First-principles data

## Mg3Pb4S7 (R-3m)
HSE06 hybrid DFT results
calculated widest band gap in the vicinity of the Fermi level: 0.443 eV
calculated electronic gap between occupied and empty levels: 0.443 eV

## InAl2BN4 (#111)
HSE06 hybrid DFT results
calculated widest band gap in the vicinity of the Fermi level: 3.322 eV
calculated electronic gap between occupied and empty levels: 3.322 eV

## InSeS (#14)
HSE06 hybrid DFT results
calculated widest band gap in the vicinity of the Fermi level: 2.140 eV
calculated electronic gap between occupied and empty levels: 2.140 eV

## Cs2CaCd2S4 (#12)
HSE06 hybrid DFT results
calculated widest band gap in the vicinity of the Fermi level: 2.994 eV
calculated electronic gap between occupied and empty levels: 2.994 eV

## CdZnGe2As4 (#82), Si_{Ge} center (site 2 of 2), 1 of 8 replaced
HSE06 hybrid DFT results
calculated widest band gap in the vicinity of the Fermi level: 0.851 eV
calculated electronic gap between occupied and empty levels: 0.851 eV

## ordered Ga0.5Al0.5Sb (#160), Sn_{Ga} center (site 2 of 2), 1 of 8 replaced
HSE06 hybrid DFT results
calculated widest band gap in the vicinity of the Fermi level: 0.716 eV
calculated electronic gap between occupied and empty levels: 0.000 eV

## ordered Sn0.125Ge0.75Si0.125 (#82), As_{Ge} center (site 2 of 3), 1 of 24 replaced
HSE06 hybrid DFT results
calculated widest band gap in the vicinity of the Fermi level: 0.339 eV
calculated electronic gap between occupied and empty levels: 0.000 eV

## AgP3O8 (C2/m)
sX-LDA results
calculated widest band gap in the vicinity of the Fermi level: 5.321 eV
calculated electronic gap between occupied and empty levels: 5.321 eV

## In2S3 (P1), Te substituting for S (site 2 of 3), 1 in 21
HISS results
calculated widest band gap in the vicinity of the Fermi level: 1.940 eV
calculated electronic gap between occupied and empty levels: 1.940 eV
measured: undoped In2S3 (I41/amd): band gap 2.1 eV

## AgIn3As2Se2 (#115)
HSE06 hybrid DFT results
calculated widest band gap in the vicinity of the Fermi level: 0.487 eV
calculated electronic gap between occupied and empty levels: 0.487 eV

## Cs2NaIrCl6 (#164), Se_{Cl} center, 1 of 18 replaced
r2SCAN meta-GGA results
calculated widest band gap in the vicinity of the Fermi level: 1.331 eV
calculated electronic gap between occupied and empty levels: 0.486 eV

## copper(II) metasilicate (CuSiO3) (#51), Mg_{Si} center, x_Mg = 25%
r²SCANh results
remark: not the ground state
calculated widest band gap in the vicinity of the Fermi level: 2.209 eV
total spin moment per cell: 2 Bohr magnetons
largest single-site spin moment (m_max): 0.448 Bohr magnetons
measured: undoped CuSiO3 (dehydrated dioptase, R-3): band gap 3.52 eV (powder, 300 K, UV-VIS reflectance)

## RbKAuBi (#40), Sn_{Bi} center, 1 of 8 replaced
DD-RSH-CAM results
remark: doubtful
calculated widest band gap in the vicinity of the Fermi level: 0.732 eV

## Na2PtSe2 (#36), Li_{Na} center (8-fold site), 1 of 12 replaced
HSE06 hybrid DFT results
calculated widest band gap in the vicinity of the Fermi level: 1.806 eV
calculated electronic gap between occupied and empty levels: 1.806 eV

## Sc4Al3N7 (Cm)
GGA-PBEsol results
calculated widest band gap in the vicinity of the Fermi level: 0.487 eV
calculated electronic gap between occupied and empty levels: 0.487 eV

## ordered In0.875Ga0.125Se, Ga_{Se}^× center (site 3 of 4) in a sheet, calculated in a cell of 32 atoms
HSE06 hybrid DFT results
remark: doubtful
calculated widest band gap in the vicinity of the Fermi level: 0.601 eV
total spin moment per cell: 0.000 Bohr magnetons
largest single-site spin moment (m_max): 0.000 Bohr magnetons